beta-PbO [Pbcm] by PBE+D3(BJ) -> volume 19.5 Å³ per atom [measured: volume 19.30 Å³/atom (diffraction)]
ordered Mg0.4Zn0.6O [No. 160] by PBE+D3(BJ) -> calculated widest gap in the density of states around EF 1.172 eV, calculated HOMO-LUMO gap 1.172 eV [measured: Mg0.4Zn0.6O (alloy, wurtzite, P63mc): optical gap 4.35 eV (film, 298 K, approximate, excitonic absorption edge, barrier layers, optical transmittance)]
Bi1 Cu1 O1 Te1(100) slab [No. 129], film thickness 6.1 Å by PET-OMat-S (machine-learned potential) -> surface energy σ 0.37 J m⁻²
ordered CuHg0.5Zn0.5(110) slab [No. 47], film thickness 4.3 Å by GGA-PBEsol -> mean nearest-neighbour (NN) spacing 2.583 Å, film thickness measured between the outermost atomic centers 2.491 Å, shortest interatomic distance 2.517 Å
CuSe [P4/nmm] by PBE+D3(BJ) -> D(E) averaged from about 0.2 eV below to about 0.2 eV above EF 0.680 states/eV per atom
C1 Ge5 [No. 119], point defect In_C, 1 in every 5 substituted by PET-MAD-S 1.6 (machine-learned potential) -> energy of substitution -2.62 eV
fluorite-type strontium dichloride(110) slab, film thickness 22.0 Å by GGA-PBE (remark: doubtful: it includes the strain energy of another functional's geometry) -> surface energy σ 0.26 J m⁻²
Sc2InAlN4 [Pmm2] by GGA-PBEsol -> harmonic average of the effective mass of holes over crystal directions 0.577 m_e